DFT (r2SCAN) run on SrCu2AlSi (No. 44) finished: L* (CIELAB colour) = 75, a* value = 1, CIELAB b* (+ yellow, − blue) = -3, metric chroma C*ab = 3
r²SCAN+rVV10 shifted to the HSE06 gap run on AgPS3 (P42/mnm) finished: refractive index perpendicular to the c axis at 589 nm = 2.40, index of refraction along c at a wavelength of 589 nm = 2.66
DFT (r2SCAN) run on La2Ni3PdSb4 (No. 115) finished: principal component of the electric field gradient at the lanthanum site = -0.43 ×10²¹ V/m², EFG asymmetry (La) = 0.19, absolute value of eQV_zz/h at the lanthanum nucleus = 2.13 MHz, max. NQR freq. (La) = 0.456 MHz, principal component of the electric field gradient at the palladium site = -0.62 ×10²¹ V/m², EFG asymmetry (Pd) = 0.00
DFT (r2SCAN) run on BaY(BO3)2 (No. 148) finished: average volume per atom = 14.4 Å³/atom
r²SCAN shifted to the HSE06 gap run on Ca3EuZr4O12 (No. 6) finished: n(589 nm) nearly ⊥ bc = 2.37, index of refraction for b-polarized light (589 nm) = 2.40, principal refractive index at 589 nm (axis inclined 9° to c) = 2.47
DFT (r2SCAN) run on SrLaIn4 (No. 44) finished: real part ε1 of the complex permittivity for 633 nm light = -2.3, imaginary part of the dielectric constant at a wavelength of 633 nm = 23
DFT (r2SCAN) run on RbFeOsP2 (No. 119) finished: total DOS at the Fermi energy calculated with SOC = 0.47 per eV per atom, E_coh (SOC) = 4.46 eV/atom
DFT (r2SCAN) run on Zr4IrBi2 (No. 140) finished: ⟨ε2^inter⟩ (800–2500 nm) = 29
DFT (r2SCAN) run on La8FeAg2 (No. 12) finished: N(EF) = 0.96 per eV per atom
r²SCAN+rVV10 run on MgHgI3 (No. 12) finished: average volume per atom = 37.6 Å³/atom
DFT (r2SCAN) run on BaHf(BO3)2 (No. 167) finished: average volume per atom = 13.0 Å³/atom [experiment: BaHf(BO3)2 (R3c): volume 13.00 Å³/atom (295 K, diffraction)]
r²SCAN+rVV10 run on Rb2TcCl6 (No. 225) finished: mean Bader atomic volume of rubidium = 26.5 Å³, mean Bader atomic volume of technetium = 12.2 Å³, mean Bader atomic volume of chlorine = 29.1 Å³
DFT (r2SCAN) run on NaTlCa2F8 (No. 47) finished: average Bader charge of Na = 0.91 e, average Bader charge of Tl = 1.97 e, average Bader charge of Ca = 1.69 e, average Bader charge of F = -0.78 e
r²SCAN+rVV10 run on NpSe4Cl6 (No. 2) finished: average volume per atom = 29.1 Å³/atom
r²SCAN+U run on Na6CuF8 (No. 139) finished: average volume per atom = 12.8 Å³/atom
DFT (r2SCAN) run on La8PdCu2 (No. 12) finished: mean Bader atomic volume of lanthanum = 29.8 Å³, mean Bader atomic volume of palladium = 34.0 Å³, mean Bader atomic volume of copper = 28.9 Å³
DFT (r2SCAN) run on Y2PdZn (P4/mmm) finished: real part ε1 of the complex permittivity for 633 nm light = -5.8, imaginary part of the dielectric constant at a wavelength of 633 nm = 9.6
DFT (r2SCAN) run on Mg5Pd2ZnIn2 (No. 127) finished: principal component of the electric field gradient at the palladium site = 3.12 ×10²¹ V/m², EFG asymmetry (Pd) = 0.45, absolute value of eQV_zz/h at the palladium nucleus = 49.8 MHz, max. NQR freq. (Pd) = 14.4 MHz, principal component of the electric field gradient at the zinc site = -4.50 ×10²¹ V/m², EFG asymmetry (Zn) = 0.00
r²SCAN+U run on CoPtAsO6 (No. 163) finished: relative change in magnetic moment per unit volumetric strain, (dM/M)/(dV/V) = 0.00, bulk modulus under hydrostatic loading = 149 GPa
r²SCAN+rVV10 run on Pu3TeCl7 (No. 156) finished: electron band mass = 30.00 m_e
DFT (r2SCAN) run on Sc13Ag2 (No. 2) finished: shortest Sc–Ag bond length = 2.83 Å, nearest-neighbour Sc–Sc distance = 3.04 Å
DFT (r2SCAN) run on SrMgIn2Ga (No. 119) finished: principal component of the electric field gradient at the strontium site = 2.58 ×10²¹ V/m², EFG asymmetry (Sr) = 0.00, absolute value of eQV_zz/h at the strontium nucleus = 19.0 MHz, max. NQR freq. (Sr) = 3.17 MHz, principal component of the electric field gradient at the magnesium site = -1.33 ×10²¹ V/m², EFG asymmetry (Mg) = 0.00
DFT (r2SCAN) run on Zr8Co2IrCu (No. 21) finished: bulk resistivity times mean free path along the axis where the product is largest = 23.4 ×10⁻¹⁶ Ω m², spin polarization of the current = 3 %
DFT (r2SCAN) run on MoFe11C4 (P1) finished: saturation magnetization = 1.90 T, spin polarization P at the Fermi energy = -36 %
DFT (r2SCAN) run on V2NiPd9 (No. 123) finished: principal component of the electric field gradient at the vanadium site = -0.85 ×10²¹ V/m², EFG asymmetry (V) = 0.00, absolute value of eQV_zz/h at the vanadium nucleus = 1.07 MHz, max. NQR freq. (V) = 0.229 MHz, principal component of the electric field gradient at the nickel site = -4.00 ×10²¹ V/m², EFG asymmetry (Ni) = 0.00
hybrid DFT (HSE06) run on CuCrO2 (No. 194) finished: max abs(m) in Cr atomic spheres = 2.47 μB [experiment: CuCrO2 (R-3m): ordered moment 2.8 μB (for Cr, give or take 0.2, the largest moment of an elliptical helix, at 5 K, by neutron diffraction, on a single crystal)]
DFT (r2SCAN) run on BaRh4Sn6 (No. 121) finished: bulk resistivity times mean free path along the axis where the product is largest = 63.9 ×10⁻¹⁶ Ω m²
r²SCAN+rVV10 run on La4AsTe2Se (No. 10) finished: bulk resistivity times mean free path along the axis where the product is largest = 36.3 ×10⁻¹⁶ Ω m²
DFT (r2SCAN) run on GdPdSbO6 (No. 149) finished: me* (∥ ab) = 2.1 m_e, c-axis electron effective mass = 3.9 m_e
DFT (r2SCAN) run on Ba2YBiO6 (No. 148) finished: n-type DOS effective mass = 1.1 m_e, Nc at 300 K = 3.1e+19 cm^-3, gap to the next-higher conduction band = 2.86 eV, hole effective mass = 2.7 m_e, hole density-of-states effective mass = 9.4 m_e, hole effective density of states (Nv) at 300 K = 7.2e+20 cm^-3
r²SCAN+rVV10 run on C16H12Br2N2 (Cc) finished: electron occupation of the 2p subshell per carbon atom = 2.7, mean energy of the filled carbon 2p states measured from the valence band edge = -5.56 eV, electron occupation of the 1s subshell per hydrogen atom = 0.6, mean energy of the filled hydrogen 1s states measured from the valence band edge = -6.33 eV, electron occupation of the 2p subshell per nitrogen atom = 3.5, mean energy of the filled nitrogen 2p states measured from the valence band edge = -4.86 eV
r²SCAN+rVV10 run on ZrAt2Cl (Cmcm) finished: electron occupation of the 4d subshell per zirconium atom = 2.7, mean energy of the filled zirconium 4d states measured from the Fermi level = -3.75 eV, electron occupation of the 6p subshell per astatine atom = 5.2, mean energy of the filled astatine 6p states measured from the Fermi level = -3.65 eV, electron occupation of the 3p subshell per chlorine atom = 5.3, mean energy of the filled chlorine 3p states measured from the Fermi level = -5.75 eV